Computed values

| crystal | space group | system | theory | remark | result | observed |
|---|---|---|---|---|---|---|
| K3NaCr2O8 | P-3m1 | -3% uniaxial strain along [0001] | HSE06 hybrid DFT | - | computed energy band gap 4.26 eV | - |
| Ba4CaO5 | I4/mmm | +1.6% biaxial strain in the (100) plane | PET-OMat-S+D3(BJ) (machine-learned potential) | - | strain-induced change in total energy 3.964 meV per atom; avg. in-plane stress (+ = tension) 1.899 GPa | - |
| MoGeSi | I4mm | - | DFT (PBEsol) | - | density of states N(E) averaged over approximately E$_{F}$ ± 0.2 eV 0.126 states/eV per atom | - |
| ordered Pd$_{2}$Ge$_{0.5}$Si$_{0.5}$ | C2/m | - | DFT (PBEsol) | - | density of states N(E) averaged over approximately E$_{F}$ ± 0.2 eV 0.479 states/eV per atom | - |
| In2GaAlSb4 | Pmm2 | +2% uniaxial strain along [010], other dimensions held | DFT-LDA | - | average nearest-neighbour interatomic distance 2.701 angstrom; minimum distance from Sb to its nearest neighbors 2.664 angstrom; longest Sb bond length in the first coordination shell 2.801 angstrom | - |
| CaMg4Sc | F-43m | on the lattice of CaMg4Y | r2SCAN meta-GGA | - | density of states N(E) averaged over approximately E$_{F}$ ± 0.2 eV 0.755 states/eV per atom | - |
| tetragonal BaNi2As2 | I4/mmm | at 3 GPa | RPBE | - | density of states N(E) averaged over approximately E$_{F}$ ± 0.2 eV 0.765 states/eV per atom | - |
| zirconium nitride (ZrN) | Fm$\bar{3}$m | lattice fixed to that of TiN | DFT (PBEsol) | - | density of states N(E) averaged over approximately E$_{F}$ ± 0.2 eV 0.256 states/eV per atom; mean Fermi velocity ⟨v$_{F}$⟩ 12.29 10⁵ m/s | - |
| monoclinic LiBO$_{2}$ | - | - | BLYP | doubtful: it includes the strain energy of another functional's geometry | formation energy -2.53 eV/atom | formation enthalpy = -1019.2 kJ/mol (298.15 K) |
| H$_{2}$PbMoO$_{6}$ | R$\bar{3}$ | lattice fixed to that of H$_{2}$SnMoO$_{6}$ | DFT (PBE) | - | average nearest-neighbour interatomic distance 1.531 angstrom; mean distance d$_{avg}$ of the 6 nearest atoms from the Pb site 2.172 angstrom | - |
| CuIn intermetallic | R$\bar{3}$m | - | PBEsol+SOC | - | density of states N(E) averaged over approximately E$_{F}$ ± 0.2 eV 0.360 states/eV per atom | - |
| SnO2 | P6222 | - | DFT-LDA | - | mean atomic volume 22.2 Å³ per atom | SnO2 (P42/mnm): volume = 11.91 Å³/atom (diffraction) |